Relaxed structures from a DFT study of interstitial Ni in Sb2S3 (Pnma)

They can include metastable forms and reference structures, such as a clean host or a free molecule. Learned potentials proposed many of the starting structures, and made any amorphous part.

A periodic cell (1 Ni, 36 S and 24 Sb atoms, charge +2), relaxed in DD-RSH-CAM:
61
Lattice="0 0 -11.2231 0 -11.4668 0 -11.522 0 0" pbc="T T T"
Sb -5.894 -6.92 -10.731
Sb -1.803 -6.904 -10.722
Sb -9.612 -6.831 -10.434
S -6.005 -1.349 -10.328
S -1.648 -1.307 -10.329
S -9.589 -1.426 -10.228
Ni -3.819 -1.815 -9.871
S -5.74 -9.082 -9.602
S -1.963 -9.075 -9.609
S -9.604 -9.102 -9.514
Sb -11.503 -2.599 -9.108
Sb -7.679 -2.634 -9.127
S -7.664 -6.235 -8.804
S -0.027 -6.241 -8.797
S -3.832 -6.285 -8.673
Sb -3.822 -3.91 -8.146
S -3.801 -0.72 -7.767
S -11.444 -0.686 -7.401
S -7.682 -0.687 -7.434
Sb 0 -8.259 -7.287
Sb -7.657 -8.249 -7.296
Sb -3.823 -8.316 -6.986
S -5.733 -3.654 -6.62
S -1.894 -3.668 -6.633
S -9.55 -3.653 -6.452
S -9.593 -7.218 -6.01
Sb -5.649 -1.226 -6.025
S -5.766 -7.19 -5.922
S -1.874 -7.199 -5.906
Sb -1.898 -1.264 -5.932
Sb -9.528 -1.325 -5.588
S -7.71 -10.084 -4.656
S -0.035 -10.088 -4.652
S -3.868 -10.003 -4.658
Sb -11.364 -4.667 -4.738
Sb -7.725 -4.663 -4.69
Sb -3.801 -4.713 -4.341
S -7.571 -2.34 -3.985
S -0.061 -2.332 -4.02
S -3.796 -2.354 -3.759
Sb -9.629 -9.012 -3.463
Sb -5.822 -8.956 -3.386
Sb -1.911 -8.954 -3.379
S -9.574 -5.168 -3.002
S -5.717 -5.158 -2.77
S -1.884 -5.171 -2.791
S -9.613 -10.873 -1.791
S -5.781 -10.904 -1.805
S -1.924 -10.905 -1.8
Sb -1.813 -2.896 -1.673
Sb -5.784 -2.871 -1.64
Sb -9.576 -3.04 -1.479
S -7.679 -7.953 -1.066
S -3.853 -8.001 -1.127
S -0.023 -7.947 -1.062
S -7.69 -4.182 -0.356
S -11.45 -4.197 -0.347
S -3.796 -3.527 -0.197
Sb -7.685 -10.235 -0.059
Sb -3.867 -10.207 -0.074
Sb -0.057 -10.229 -0.055

A periodic cell (1 Ni, 36 S and 24 Sb atoms, charge +2, net moment 2 μB), relaxed in DD-RSH-CAM with forces of up to 0.11 eV/Å left:
61
Lattice="0 0 -11.2231 0 -11.4668 0 -11.522 0 0" pbc="T T T"
Sb -5.892 -6.914 -10.745
Sb -1.788 -6.895 -10.739
Sb -9.604 -6.823 -10.426
S -6.07 -1.299 -10.393
S -1.588 -1.269 -10.379
S -9.59 -1.427 -10.226
Ni -3.824 -1.814 -9.846
S -5.725 -9.076 -9.617
S -1.968 -9.067 -9.624
S -9.598 -9.095 -9.505
Sb -11.509 -2.577 -9.111
Sb -7.671 -2.602 -9.127
S -7.653 -6.233 -8.806
S -0.025 -6.238 -8.8
S -3.822 -6.233 -8.667
Sb -3.829 -3.889 -8.116
S -3.813 -0.655 -7.625
S -11.471 -0.674 -7.39
S -7.669 -0.678 -7.413
Sb -11.519 -8.26 -7.3
Sb -7.652 -8.252 -7.309
Sb -3.819 -8.301 -6.957
S -5.727 -3.636 -6.597
S -1.912 -3.639 -6.625
S -9.556 -3.649 -6.475
S -9.587 -7.227 -6.023
S -5.769 -7.175 -5.919
S -1.862 -7.186 -5.901
Sb -5.675 -1.204 -5.937
Sb -1.914 -1.226 -5.89
Sb -9.547 -1.342 -5.576
S -7.702 -10.082 -4.653
S -3.864 -9.972 -4.663
Sb -11.356 -4.682 -4.739
Sb -7.742 -4.679 -4.695
S -0.029 -10.083 -4.65
Sb -3.802 -4.73 -4.371
S -7.604 -2.366 -3.958
S -0.04 -2.362 -3.997
S -3.803 -2.376 -3.762
Sb -9.622 -9.007 -3.464
Sb -5.829 -8.938 -3.38
Sb -1.893 -8.939 -3.372
S -9.577 -5.214 -2.999
S -5.736 -5.199 -2.822
S -1.869 -5.207 -2.838
S -9.608 -10.871 -1.795
S -5.771 -10.892 -1.813
S -1.925 -10.897 -1.808
Sb -1.835 -2.955 -1.671
Sb -5.769 -2.935 -1.643
Sb -9.578 -3.07 -1.494
S -3.848 -7.998 -1.137
S -7.679 -7.935 -1.079
S -0.013 -7.93 -1.078
S -7.691 -4.205 -0.351
S -11.454 -4.221 -0.343
S -3.798 -3.705 -0.243
Sb -7.676 -10.229 -0.075
Sb -3.862 -10.195 -0.077
Sb -0.056 -10.223 -0.068

A periodic cell (1 Ni, 36 S and 24 Sb atoms, charge +1, net moment 1 μB), relaxed in DD-RSH-CAM:
61
Lattice="0 0 -11.2231 0 -11.4668 0 -11.522 0 0" pbc="T T T"
Sb -9.601 -6.944 -10.491
Sb -5.742 -6.94 -10.42
Sb -1.935 -6.948 -10.409
S -9.618 -1.479 -10.179
S -5.774 -1.492 -10.201
S -1.941 -1.489 -10.202
S -9.604 -9.207 -9.501
S -5.831 -9.191 -9.442
S -1.861 -9.199 -9.429
Sb -3.855 -2.593 -8.981
Sb -7.689 -2.539 -8.904
Sb -0.022 -2.535 -8.902
Ni -3.868 -10.183 -8.661
S -11.512 -6.282 -8.739
S -7.686 -6.282 -8.742
S -3.84 -6.251 -8.689
S -3.846 -0.626 -7.406
S -7.683 -0.534 -7.402
S -0.01 -0.533 -7.399
Sb -11.494 -8.246 -7.175
Sb -7.677 -8.244 -7.178
Sb -3.82 -8.124 -6.985
S -9.597 -3.401 -6.645
S -5.75 -3.402 -6.615
S -1.923 -3.399 -6.614
S -9.584 -7.151 -5.923
S -5.806 -7.102 -5.874
S -1.829 -7.1 -5.869
Sb -9.608 -1.15 -5.682
Sb -5.837 -1.182 -5.593
Sb -1.853 -1.185 -5.58
Sb -11.511 -4.52 -4.887
Sb -7.674 -4.517 -4.892
Sb -3.829 -4.503 -4.863
S -3.864 -9.913 -4.57
S -7.711 -9.999 -4.542
S -0.013 -9.994 -4.544
S -11.517 -2.253 -3.928
S -7.684 -2.255 -3.928
S -3.839 -2.267 -3.883
Sb -9.62 -8.929 -3.295
Sb -5.799 -8.891 -3.296
Sb -1.923 -8.888 -3.293
S -5.765 -5.166 -3.158
S -1.893 -5.163 -3.154
S -9.592 -5.141 -3.16
S -5.79 -10.969 -1.86
S -1.906 -10.967 -1.862
S -9.614 -10.935 -1.76
Sb -5.747 -3.214 -1.593
Sb -1.893 -3.213 -1.585
Sb -9.581 -3.221 -1.535
S -7.662 -8.068 -0.96
S -3.846 -8.102 -1.007
S -0.028 -8.071 -0.96
S -3.817 -4.307 -0.369
Sb -3.853 -10.436 -0.302
S -11.494 -4.32 -0.335
S -7.661 -4.318 -0.337
Sb -11.5 -10.324 -0.009
Sb -7.735 -10.322 -0.007

A periodic cell (1 Ni, 36 S and 24 Sb atoms, charge -2), relaxed in DD-RSH-CAM:
61
Lattice="0 0 -11.2231 0 -11.4668 0 -11.522 0 0" pbc="T T T"
Sb -3.909 -10.181 -11.177
Sb -7.755 -10.787 -11.106
Sb -0.058 -10.164 -11.147
Sb -5.875 -6.929 -10.67
Sb -9.469 -6.917 -10.638
S -6.012 -1.173 -10.42
Sb -1.909 -6.669 -10.314
S -1.925 -1.439 -10.286
S -9.414 -1.168 -10.316
S -1.919 -9.061 -9.504
S -9.685 -9.023 -9.411
S -5.667 -9.033 -9.427
Sb -0.268 -3.056 -9.383
Sb -3.595 -3.035 -9.396
Sb -7.677 -2.453 -9.187
S -7.664 -6.211 -8.793
S -3.701 -6.144 -8.569
S -0.126 -6.137 -8.565
Ni -1.931 -4.646 -8.46
S -3.807 -0.666 -7.4
S -0.05 -0.655 -7.373
S -7.658 -0.579 -7.36
Sb -7.657 -8.198 -7.294
Sb -11.513 -8.228 -7.132
Sb -3.795 -8.219 -7.115
S -9.581 -3.505 -6.525
S -5.733 -3.521 -6.504
S -1.933 -3.547 -6.378
S -9.557 -7.169 -5.945
S -5.747 -7.149 -5.949
S -1.889 -7.207 -5.77
Sb -5.703 -1.183 -5.768
Sb -1.934 -1.114 -5.798
Sb -9.693 -1.196 -5.737
Sb -7.673 -4.555 -4.854
Sb -11.483 -4.59 -4.817
Sb -3.866 -4.598 -4.817
S -7.68 -10.053 -4.581
S -11.518 -9.989 -4.488
S -3.86 -9.976 -4.502
S -11.491 -2.355 -3.796
S -7.671 -2.356 -3.793
S -3.85 -2.388 -3.745
Sb -5.804 -8.965 -3.266
Sb -9.563 -9.005 -3.249
Sb -1.928 -8.92 -3.209
S -1.884 -5.217 -3.063
S -9.58 -5.211 -3.039
S -5.776 -5.22 -3.031
Sb -1.917 -3.09 -1.839
S -9.584 -10.986 -1.748
S -5.781 -10.925 -1.742
S -1.924 -10.893 -1.682
Sb -9.534 -3.126 -1.704
Sb -5.804 -3.112 -1.741
S -3.9 -8.003 -1.054
S -11.457 -8.011 -1.047
S -7.677 -7.819 -0.958
S -11.519 -4.257 -0.412
S -3.81 -4.244 -0.439
S -7.68 -4.185 -0.294

A periodic cell (36 S and 24 Sb atoms), relaxed in DD-RSH-CAM:
60
Lattice="0 0 -11.2231 0 -11.4668 0 -11.522 0 0" pbc="T T T"
Sb -9.593 -6.92 -10.491
Sb -5.759 -6.927 -10.501
Sb -1.915 -6.903 -10.452
S -9.614 -1.445 -10.172
S -5.777 -1.447 -10.175
S -1.937 -1.437 -10.162
S -9.609 -9.152 -9.491
S -5.755 -9.154 -9.489
S -1.919 -9.165 -9.51
Sb -7.694 -2.519 -8.922
Sb -3.854 -2.524 -8.902
Sb -0.019 -2.524 -8.899
S -7.677 -6.257 -8.756
S -3.823 -6.262 -8.745
S -0.006 -6.263 -8.743
S -11.521 -0.547 -7.371
S -7.686 -0.549 -7.376
S -3.86 -0.546 -7.375
Sb -11.51 -8.239 -7.197
Sb -7.664 -8.234 -7.221
Sb -3.818 -8.236 -7.204
S -9.585 -3.428 -6.606
S -5.765 -3.43 -6.605
S -1.92 -3.425 -6.617
S -9.586 -7.173 -5.951
S -5.736 -7.171 -5.954
S -1.899 -7.174 -5.931
Sb -9.613 -1.18 -5.632
Sb -5.777 -1.175 -5.642
Sb -1.934 -1.193 -5.631
Sb -7.675 -4.524 -4.899
Sb -3.839 -4.539 -4.856
Sb -11.508 -4.545 -4.849
S -7.702 -10.023 -4.569
S -3.866 -10.015 -4.552
S -0.016 -10.016 -4.551
S -7.682 -2.293 -3.897
S -3.83 -2.288 -3.895
S -0.009 -2.287 -3.9
Sb -9.619 -8.953 -3.299
Sb -5.785 -8.951 -3.305
Sb -1.942 -8.947 -3.288
S -9.6 -5.179 -3.139
S -5.743 -5.181 -3.14
S -1.906 -5.178 -3.131
S -9.593 -10.926 -1.754
S -5.788 -10.926 -1.758
S -1.934 -10.924 -1.75
Sb -9.585 -3.209 -1.598
Sb -5.735 -3.211 -1.605
Sb -1.9 -3.204 -1.59
S -7.682 -8.021 -0.989
S -3.855 -8.035 -1.014
S 0.001 -8.032 -1.012
S -7.659 -4.288 -0.353
S -11.498 -4.281 -0.338
S -3.816 -4.28 -0.34
Sb -7.717 -10.274 -0.02
Sb -3.885 -10.27 -0.022
Sb -0.034 -10.265 -0.014

A periodic cell (1 Ni, 36 S and 24 Sb atoms, charge +2, net moment 2 μB), relaxed in HSE06:
61
Lattice="0 0 -11.2231 0 -11.4668 0 -11.522 0 0" pbc="T T T"
Sb -5.886 -6.919 -10.755
Sb -1.784 -6.902 -10.747
Sb -9.598 -6.832 -10.418
S -6.005 -1.346 -10.346
S -1.653 -1.319 -10.338
S -9.592 -1.406 -10.233
Ni -3.826 -1.886 -9.802
S -5.721 -9.074 -9.616
S -1.963 -9.066 -9.622
S -9.595 -9.1 -9.502
Sb -11.498 -2.567 -9.103
Sb -7.685 -2.585 -9.117
S -7.649 -6.238 -8.813
S -0.021 -6.242 -8.807
S -3.821 -6.195 -8.682
Sb -3.833 -3.855 -8.132
S -3.815 -0.68 -7.664
S -11.474 -0.665 -7.395
S -7.677 -0.669 -7.414
Sb -11.516 -8.256 -7.304
Sb -7.65 -8.248 -7.312
Sb -3.816 -8.274 -6.946
S -5.731 -3.615 -6.619
S -1.916 -3.618 -6.649
S -9.563 -3.639 -6.472
S -9.585 -7.228 -6.031
Sb -5.676 -1.196 -5.956
S -5.772 -7.161 -5.921
S -1.855 -7.172 -5.904
Sb -1.936 -1.216 -5.924
Sb -9.561 -1.339 -5.566
S -3.858 -9.96 -4.672
Sb -11.369 -4.672 -4.741
Sb -7.737 -4.67 -4.7
S -7.696 -10.078 -4.646
S -0.024 -10.08 -4.642
Sb -3.804 -4.71 -4.382
S -7.604 -2.363 -3.964
S -0.042 -2.36 -3.994
S -3.807 -2.369 -3.761
Sb -9.617 -9.012 -3.46
Sb -5.824 -8.941 -3.373
Sb -1.888 -8.941 -3.365
S -9.579 -5.205 -3.016
S -5.732 -5.194 -2.828
S -1.881 -5.203 -2.84
S -9.605 -10.87 -1.789
S -5.77 -10.895 -1.81
S -1.919 -10.899 -1.804
Sb -1.836 -2.962 -1.653
Sb -5.774 -2.943 -1.631
Sb -9.578 -3.08 -1.505
S -7.671 -7.958 -1.072
S -3.843 -8.011 -1.134
S -0.013 -7.956 -1.07
S -11.451 -4.224 -0.351
S -7.694 -4.208 -0.358
S -3.804 -3.696 -0.23
Sb -7.668 -10.243 -0.074
Sb -3.86 -10.205 -0.063
Sb -0.059 -10.239 -0.065

A periodic cell (1 Ni, 36 S and 24 Sb atoms, charge -1, net moment 1 μB), relaxed in HSE06 with forces of up to 0.11 eV/Å left:
61
Lattice="0 0 -11.2231 0 -11.4668 0 -11.522 0 0" pbc="T T T"
Sb -5.803 -6.796 -10.544
Sb -1.961 -6.855 -10.375
Sb -9.553 -6.793 -10.374
S -9.589 -1.431 -10.16
S -5.755 -1.42 -10.191
S -1.919 -1.407 -10.159
S -1.879 -9.15 -9.574
S -9.64 -9.127 -9.628
S -5.853 -9.032 -9.55
Sb -7.674 -2.585 -9.008
Sb -11.52 -2.519 -8.922
Sb -3.84 -2.495 -8.945
S -3.852 -6.286 -8.751
S -7.689 -6.187 -8.829
S -11.513 -6.245 -8.694
Ni -6.549 -7.893 -7.659
S -7.599 -0.613 -7.408
S -11.498 -0.527 -7.407
S -3.823 -0.544 -7.381
Sb -3.854 -8.268 -6.979
Sb -0.029 -8.211 -7.017
Sb -8.455 -9.236 -6.694
S -9.567 -3.398 -6.656
S -5.716 -3.442 -6.594
S -1.887 -3.41 -6.626
S -9.661 -7.156 -5.898
S -1.885 -7.048 -5.859
S -5.576 -7.059 -5.817
Sb -9.554 -1.118 -5.733
Sb -5.689 -1.181 -5.632
Sb -1.872 -1.176 -5.635
Sb -7.728 -4.522 -4.896
Sb -3.912 -4.542 -4.901
Sb -0.069 -4.52 -4.87
S -3.875 -9.993 -4.621
S -0.083 -9.948 -4.523
S -7.684 -10.038 -4.445
S -11.502 -2.253 -3.93
S -7.668 -2.286 -3.916
S -3.805 -2.267 -3.91
Sb -1.975 -8.892 -3.274
Sb -5.724 -8.827 -3.339
Sb -9.767 -8.865 -3.088
S -9.588 -5.13 -3.13
S -5.75 -5.118 -3.135
S -1.873 -5.133 -3.115
S -9.599 -10.921 -1.772
S -2.002 -10.917 -1.798
S -5.752 -10.841 -1.819
Sb -5.699 -3.104 -1.654
Sb -9.572 -3.133 -1.649
Sb -1.861 -3.147 -1.616
S -0.031 -8.075 -1.184
S -7.701 -7.967 -1.088
S -3.841 -7.978 -1.024
S -7.624 -4.169 -0.392
S -3.79 -4.21 -0.38
S -11.469 -4.205 -0.35
Sb -3.846 -10.234 -0.11
Sb -7.686 -10.167 -0.019
Sb -0.027 -10.222 -0.007

A periodic cell (1 Ni, 36 S and 24 Sb atoms, charge -2), relaxed in HSE06:
61
Lattice="0 0 -11.2231 0 -11.4668 0 -11.522 0 0" pbc="T T T"
Sb -3.929 -10.162 -11.189
Sb -7.779 -10.768 -11.087
Sb -0.11 -10.109 -11.112
Sb -5.865 -6.935 -10.672
Sb -9.459 -6.914 -10.628
S -6.007 -1.197 -10.423
S -1.915 -1.414 -10.334
S -9.419 -1.183 -10.294
Sb -1.899 -6.543 -10.235
S -1.909 -8.998 -9.456
S -9.677 -9.018 -9.4
S -5.668 -9.025 -9.424
Sb -3.557 -3.01 -9.431
Sb -0.298 -3.038 -9.402
Sb -7.67 -2.44 -9.165
S -7.66 -6.21 -8.777
S -3.727 -6.115 -8.523
S -0.084 -6.11 -8.515
Ni -1.937 -4.601 -8.418
S -3.808 -0.679 -7.424
S -0.062 -0.678 -7.385
S -7.646 -0.574 -7.376
Sb -7.66 -8.195 -7.288
Sb -11.508 -8.231 -7.145
Sb -3.793 -8.217 -7.117
S -9.579 -3.509 -6.554
S -5.728 -3.531 -6.521
S -1.943 -3.574 -6.398
S -9.548 -7.198 -5.923
S -5.752 -7.173 -5.928
S -1.886 -7.231 -5.773
Sb -5.701 -1.193 -5.799
Sb -1.944 -1.13 -5.82
Sb -9.709 -1.218 -5.744
Sb -7.676 -4.572 -4.86
Sb -11.486 -4.609 -4.846
Sb -3.865 -4.619 -4.844
S -7.67 -10.089 -4.554
S -11.509 -10.011 -4.457
S -3.857 -9.989 -4.483
S -11.485 -2.368 -3.846
S -7.673 -2.372 -3.805
S -3.851 -2.415 -3.766
Sb -5.799 -8.968 -3.276
Sb -9.554 -9.025 -3.237
Sb -1.921 -8.915 -3.204
S -9.584 -5.219 -3.057
S -1.873 -5.233 -3.087
S -5.785 -5.229 -3.044
Sb -1.918 -3.111 -1.863
Sb -5.824 -3.118 -1.769
S -9.58 -10.986 -1.708
S -5.777 -10.908 -1.71
S -1.93 -10.87 -1.668
Sb -9.526 -3.142 -1.714
S -3.912 -7.988 -1.057
S -11.444 -7.992 -1.05
S -7.677 -7.852 -0.929
S -3.804 -4.237 -0.464
S -11.518 -4.26 -0.426
S -7.689 -4.194 -0.32

A periodic cell (1 Ni, 36 S and 24 Sb atoms, charge +1, atomic moments summing to 0.9 μB), relaxed in r2SCAN+rVV10 with forces of up to 0.18 eV/Å left:
61
Lattice="0 0 -11.2231 0 -11.4668 0 -11.522 0 0" pbc="T T T"
Sb -11.508 -10.346 -11.203
Sb -7.726 -10.341 -11.204
Sb -9.597 -6.939 -10.468
Sb -5.748 -6.931 -10.394
Sb -1.932 -6.937 -10.388
S -9.619 -1.474 -10.208
S -5.791 -1.495 -10.239
S -1.923 -1.491 -10.24
S -9.603 -9.232 -9.474
S -5.846 -9.212 -9.371
S -1.858 -9.222 -9.361
Sb -3.852 -2.567 -8.976
Sb -7.691 -2.565 -8.922
Sb -0.018 -2.561 -8.918
Ni -3.863 -10.049 -8.699
S -11.505 -6.28 -8.694
S -7.694 -6.276 -8.693
S -3.84 -6.246 -8.659
S -3.844 -0.473 -7.515
S -7.686 -0.508 -7.447
S -0.01 -0.507 -7.442
Sb -11.481 -8.305 -7.168
Sb -7.687 -8.3 -7.168
Sb -3.82 -8.177 -6.991
S -9.596 -3.413 -6.661
S -5.74 -3.389 -6.663
S -1.936 -3.386 -6.66
S -9.582 -7.179 -5.887
S -5.784 -7.147 -5.873
S -1.846 -7.148 -5.869
Sb -9.609 -1.143 -5.688
Sb -5.803 -1.127 -5.683
Sb -1.887 -1.137 -5.659
Sb -11.511 -4.528 -4.897
Sb -7.674 -4.52 -4.9
Sb -3.833 -4.498 -4.87
S -3.861 -9.935 -4.579
S -7.696 -10.029 -4.519
S -0.029 -10.025 -4.52
S -7.671 -2.233 -3.954
S -0.009 -2.238 -3.953
S -3.841 -2.243 -3.896
Sb -9.624 -8.915 -3.279
Sb -5.796 -8.884 -3.283
Sb -1.923 -8.878 -3.279
S -9.593 -5.165 -3.167
S -5.763 -5.193 -3.154
S -1.897 -5.187 -3.152
S -9.612 -10.956 -1.752
S -5.748 -10.984 -1.82
S -1.941 -10.984 -1.827
Sb -9.586 -3.197 -1.552
Sb -5.749 -3.203 -1.593
Sb -1.896 -3.2 -1.585
S -3.848 -8.077 -0.97
S -7.664 -8.067 -0.949
S -0.024 -8.073 -0.945
S -3.817 -4.319 -0.365
S -11.485 -4.341 -0.341
S -7.673 -4.336 -0.343
Sb -3.849 -10.409 -0.22

A periodic cell (1 Ni, 36 S and 24 Sb atoms, charge +2, net moment 2 μB), relaxed in DD-RSH-CAM:
61
Lattice="0 0 -11.2231 0 -11.4668 0 -11.522 0 0" pbc="T T T"
Sb -1.9 -7.001 -10.801
Sb -9.493 -6.854 -10.563
Sb -5.821 -6.866 -10.576
S -1.96 -1.276 -10.278
S -5.792 -1.453 -10.12
S -9.635 -1.436 -10.109
S -1.907 -9.143 -9.628
S -9.641 -9.063 -9.516
S -5.687 -9.056 -9.499
Sb -3.823 -2.454 -9.057
Sb -0.087 -2.455 -9.087
S -7.67 -6.243 -8.782
Sb -7.71 -2.608 -8.805
S -3.742 -6.2 -8.728
S -0.042 -6.212 -8.729
Ni -1.884 -4.809 -8.286
S -3.81 -0.59 -7.373
S -0.071 -0.605 -7.376
Sb -7.649 -8.286 -7.3
S -7.694 -0.596 -7.336
Sb -11.513 -8.21 -7.201
Sb -3.787 -8.202 -7.208
S -9.626 -3.501 -6.614
S -5.747 -3.497 -6.609
S -1.934 -3.572 -6.336
S -9.557 -7.218 -5.969
S -5.745 -7.205 -5.984
S -1.882 -7.139 -5.894
Sb -1.939 -1.16 -5.718
Sb -9.613 -1.268 -5.609
Sb -5.798 -1.26 -5.611
Sb -7.697 -4.568 -4.909
S -7.691 -10.07 -4.663
Sb -11.486 -4.64 -4.695
Sb -3.903 -4.643 -4.701
S -3.85 -10.044 -4.603
S -0.005 -10.041 -4.596
S -7.698 -2.313 -3.93
S -11.495 -2.354 -3.821
S -3.885 -2.365 -3.816
Sb -9.591 -8.957 -3.441
Sb -5.782 -8.966 -3.443
Sb -1.928 -8.947 -3.337
S -9.544 -5.207 -3.039
S -5.829 -5.209 -3.04
S -1.916 -5.217 -3.003
S -9.528 -10.87 -1.77
S -5.81 -10.873 -1.774
S -1.917 -10.911 -1.779
Sb -1.922 -3.107 -1.668
Sb -9.578 -3.184 -1.578
Sb -5.773 -3.182 -1.583
S -11.5 -8.015 -1.092
S -3.844 -8.006 -1.082
S -7.66 -7.93 -0.957
S -7.673 -4.265 -0.262
S -3.821 -4.163 -0.313
S -0.007 -4.161 -0.303
Sb -7.673 -10.259 -0.07
Sb -3.819 -10.253 -0.046
Sb -11.519 -10.249 -0.041

A periodic cell (1 Ni, 36 S and 24 Sb atoms), relaxed in DD-RSH-CAM with forces of up to 0.13 eV/Å left:
61
Lattice="0 0 -11.2231 0 -11.4668 0 -11.522 0 0" pbc="T T T"
Sb -7.692 -10.253 -11.169
Sb -3.855 -10.224 -11.192
Sb -0.015 -10.244 -11.178
Sb -9.592 -6.893 -10.428
Sb -5.793 -6.886 -10.427
Sb -1.881 -6.873 -10.408
S -9.625 -1.372 -10.192
S -5.878 -1.384 -10.223
S -1.867 -1.412 -10.196
S -9.606 -9.129 -9.424
S -5.743 -9.113 -9.423
S -1.942 -9.11 -9.424
Sb -3.869 -2.427 -9.067
Sb -11.514 -2.523 -8.931
Sb -7.726 -2.507 -8.949
S -7.678 -6.253 -8.671
S -0.001 -6.248 -8.665
S -3.832 -6.185 -8.586
S -7.685 -0.557 -7.352
S -0.015 -0.564 -7.352
S -3.86 -0.549 -7.408
Sb -11.504 -8.268 -7.176
Sb -7.665 -8.272 -7.175
Ni -3.834 -4.17 -7.181
Sb -3.823 -8.24 -7.148
S -5.874 -3.498 -6.734
S -1.811 -3.494 -6.742
S -9.601 -3.456 -6.612
S -9.584 -7.214 -5.9
S -5.762 -7.23 -5.86
S -1.889 -7.234 -5.845
Sb -5.755 -1.267 -5.681
Sb -1.956 -1.275 -5.667
Sb -9.617 -1.211 -5.642
Sb -7.726 -4.601 -4.854
Sb -3.825 -4.855 -4.759
Sb -11.462 -4.606 -4.843
S -7.713 -10.055 -4.496
S -3.87 -10.059 -4.482
S -0.018 -10.053 -4.494
S -3.84 -2.508 -3.947
S -7.667 -2.336 -3.925
S -0.027 -2.328 -3.939
Sb -9.626 -8.952 -3.289
Sb -5.78 -8.953 -3.258
Sb -1.955 -8.954 -3.256
S -9.597 -5.183 -3.095
S -5.881 -5.245 -3.076
S -1.774 -5.239 -3.069
S -9.608 -10.88 -1.672
S -5.783 -10.905 -1.679
S -1.919 -10.911 -1.682
Sb -5.761 -3.205 -1.653
Sb -9.592 -3.18 -1.55
Sb -1.898 -3.203 -1.633
S -3.847 -7.994 -0.954
S -7.666 -7.973 -0.909
S -0.019 -7.977 -0.915
S -3.826 -4.268 -0.384
S -11.497 -4.258 -0.31
S -7.689 -4.259 -0.319

A periodic cell (1 Ni, 36 S and 24 Sb atoms), relaxed in DD-RSH-CAM with forces of up to 0.11 eV/Å left:
61
Lattice="0 0 -11.2231 0 -11.4668 0 -11.522 0 0" pbc="T T T"
Sb -7.705 -10.245 -11.19
Sb -3.86 -10.235 -11.218
Sb -0.019 -10.24 -11.202
Sb -5.804 -6.895 -10.46
Sb -9.594 -6.877 -10.434
Sb -1.866 -6.887 -10.439
S -9.616 -1.377 -10.165
S -5.828 -1.382 -10.227
S -1.895 -1.374 -10.208
S -9.61 -9.126 -9.449
S -5.753 -9.115 -9.44
S -1.938 -9.117 -9.444
Sb -3.86 -2.389 -9.075
Sb -7.71 -2.515 -8.916
Sb -0.013 -2.515 -8.911
S -11.519 -6.255 -8.673
S -7.681 -6.256 -8.681
S -3.832 -6.271 -8.627
S -3.86 -0.549 -7.391
Ni -3.848 -4.404 -7.263
S -7.671 -0.541 -7.35
S -0.028 -0.549 -7.344
Sb -11.498 -8.269 -7.166
Sb -7.666 -8.269 -7.175
Sb -3.821 -8.295 -7.119
S -5.931 -3.488 -6.716
S -1.763 -3.494 -6.724
S -9.605 -3.441 -6.614
S -9.588 -7.2 -5.902
S -5.754 -7.241 -5.875
S -1.906 -7.25 -5.846
Sb -5.765 -1.272 -5.672
Sb -1.945 -1.292 -5.656
Sb -9.612 -1.179 -5.634
Sb -7.717 -4.582 -4.859
Sb -11.481 -4.593 -4.849
Sb -3.825 -4.918 -4.551
S -7.71 -10.059 -4.523
S -3.871 -10.06 -4.493
S -0.014 -10.043 -4.52
S -3.837 -2.514 -3.858
S -7.672 -2.326 -3.921
S -0.019 -2.319 -3.937
Sb -9.626 -8.958 -3.315
Sb -5.786 -8.949 -3.29
Sb -1.964 -8.934 -3.287
S -9.595 -5.161 -3.096
S -5.836 -5.242 -3.027
S -1.805 -5.235 -3.018
S -9.611 -10.885 -1.693
S -5.786 -10.902 -1.704
S -1.928 -10.898 -1.71
Sb -5.744 -3.134 -1.636
Sb -1.897 -3.136 -1.61
Sb -9.584 -3.173 -1.53
S -3.851 -7.996 -0.972
S -7.677 -7.976 -0.932
S -0.011 -7.979 -0.942
S -3.82 -4.206 -0.365
S -11.508 -4.248 -0.31
S -7.672 -4.247 -0.319

A periodic cell (1 Ni, 36 S and 24 Sb atoms, charge -1, net moment 1 μB), relaxed in DD-RSH-CAM with forces of up to 0.14 eV/Å left:
61
Lattice="0 0 -11.2231 0 -11.4668 0 -11.522 0 0" pbc="T T T"
Sb -0.037 -10.23 -11.211
Sb -5.794 -6.807 -10.631
Sb -1.993 -6.863 -10.366
Sb -9.564 -6.821 -10.355
S -9.596 -1.416 -10.172
S -5.75 -1.397 -10.19
S -1.92 -1.405 -10.157
S -5.868 -9.062 -9.657
S -1.9 -9.165 -9.582
S -9.626 -9.146 -9.605
Sb -7.676 -2.567 -9.02
Sb -3.84 -2.495 -8.94
Sb 0.001 -2.526 -8.916
S -7.643 -6.196 -8.835
S -3.881 -6.336 -8.742
S -0.015 -6.226 -8.687
Ni -6.538 -7.958 -7.666
S -7.604 -0.613 -7.4
S -11.493 -0.527 -7.407
S -3.818 -0.533 -7.379
Sb -3.82 -8.356 -6.987
Sb -0.09 -8.149 -6.962
Sb -8.54 -9.31 -6.682
S -9.568 -3.415 -6.666
S -5.716 -3.438 -6.592
S -1.879 -3.415 -6.631
S -9.639 -7.167 -5.905
S -5.52 -7.047 -5.778
S -1.813 -6.943 -5.716
Sb -9.575 -1.144 -5.723
Sb -5.682 -1.178 -5.624
Sb -1.867 -1.176 -5.634
Sb -7.704 -4.529 -4.892
Sb -3.887 -4.535 -4.896
Sb -0.074 -4.549 -4.865
S -3.861 -9.963 -4.628
S -0.106 -9.942 -4.524
S -7.694 -10.037 -4.438
S -7.656 -2.291 -3.913
S -11.506 -2.245 -3.917
S -3.805 -2.245 -3.905
Sb -5.732 -8.804 -3.365
Sb -1.968 -8.841 -3.298
Sb -9.788 -8.841 -3.078
S -9.58 -5.144 -3.126
S -5.739 -5.112 -3.13
S -1.88 -5.112 -3.101
S -5.756 -10.841 -1.852
S -9.631 -10.917 -1.786
S -1.981 -10.901 -1.815
Sb -9.574 -3.137 -1.659
Sb -5.695 -3.092 -1.649
Sb -1.849 -3.115 -1.614
S -0.015 -8.058 -1.137
S -7.731 -7.967 -1.102
S -3.845 -7.975 -1.046
S -7.618 -4.163 -0.387
S -3.784 -4.194 -0.367
S -11.466 -4.203 -0.349
Sb -3.826 -10.258 -0.16
Sb -7.698 -10.199 -0.056
